Calculated properties

Pd2SeTe (P-6m2), -2% biaxial strain in the (0001) plane by PBE -> out-of-plane strain normal to (0001) 2.413 %
Ba$_{2}$LaTaO$_{6}$ (Pmm2) by PET-OMat-S (machine-learned potential) -> average volume per atom 18.7 Å3/atom
ordered AlP$_{0.5}$Sb$_{0.5}$ (P$\bar{4}$m2), [100] axis strained uniaxially by -2.4% by PBE+D3 (remark: without LO-TO splitting) -> highest optical phonon frequency at Γ 395 1/cm
beta-CrPO$_{4}$, -3% (001) biaxial strain by PBE0 (remark: not the ground state) -> theoretical electronic band gap 4.47 eV
MnFeNi$_{2}$ (I$\bar{4}$m2) by PBEsol -> total magnetic moment per atom 1.83 μB/atom
K$_{2}$AuPCl$_{6}$ (Fm$\bar{3}$m) by PBEsol -> theoretical electronic band gap 0.00 eV
Pb$_{2}$SnS$_{2}$Se (I4mm), [100] axis strained uniaxially by +1.5% by r2SCAN+rVV10 -> average volume per atom 26.7 Å3/atom
ordered AlTa$_{0.5}$Nb$_{0.5}$O$_{4}$ (Pnc2), -0.75% (100) biaxial strain by HSE06@PBE -> theoretical E$_{g}$^dir 5.027 eV
TiMo$_{3}$CN$_{3}$ (P3m1) by LDA -> formation energy from the elements -1.00 eV atom⁻¹
HfTa$_{3}$Si$_{4}$ (Pm) by LDA -> average volume per atom 15.1 Å3/atom
ordered YRe$_{2}$Si$_{0.5}$Ge$_{0.5}$C (Amm2), +0.8% (001) biaxial strain by SevenNet-0 (machine-learned potential) -> strain energy E$_{s}$ 1.202 meV/atom, ⟨σ$_{∥}$⟩ (tension positive) 1.501 GPa
HfFe$_{5}$Sn$_{2}$Ge$_{2}$ (Cm) by PET-OMat-S (machine-learned potential) -> average volume per atom 16.1 Å3/atom
FeCoPtNi (Pmmm), +1.2% biaxial strain in the (010) plane by PBEsol -> unit cell dimension a 3.627 Å, lattice parameter b 3.556 Å, cell parameter along the c axis 3.729 Å, volumetric mass density 12.73 g/cm3, mean NN distance 2.540 Å, shortest Co–neighbor distance in the first coordination shell 2.540 Å
LaAgZn (P-6m2), -1% uniaxial strain along [11-20] by PET-MAD-S 1.6 (machine-learned potential) -> average volume per atom 23.6 Å3/atom
CdSc$_{2}$S$_{4}$ (P1) by LDA (remark: doubtful) -> direction-averaged hole mass m$_{h}$ (harmonic mean) 1.405 m₀
MoSTe, sheet, -2% uniaxial strain along the shortest lattice vector by PBEsol (remark: doubtful) -> ionization potential 5.85 eV
Ni3Pd (Pmmn) by MEAM (force field) -> average volume per atom 12.1 Å3/atom
Cu$_{2}$NiSn (Pm), [100] axis strained uniaxially by -0.5% by PBE -> average volume per atom 14.2 Å3/atom; vs measured: unstrained Cu2NiSn (Fm-3m): volume = 13.26 Å³/atom (diffraction)
PbC (P6$_{3}$/mmc) by LDA -> volumetric mass density 11.31 g/cm3, mean NN distance 2.529 Å, unit cell dimension a 3.469 Å, cell parameter along the c axis 6.180 Å, minimum Pb–neighbor distance d$_{min}$ 2.529 Å
InAl3O6 (R32), +2% biaxial strain in the (0001) plane by PBEsol -> average volume per atom 9.8 Å3/atom
MoAg (P2$_{1}$/m) by PBEsol -> average volume per atom 16.0 Å3/atom
β-InSe by LDA -> average volume per atom 28.0 Å3/atom
Th$_{2}$FeN$_{3}$ (Immm) by MACE-MPA-0 (machine-learned potential) -> θ$_{D}$^el 377.8 K
Ga2InAsSb2 (I-4m2), +3% shear strain between [001] and [110] by PBEsol (remark: doubtful) -> strain energy E$_{s}$ 1.632 meV/atom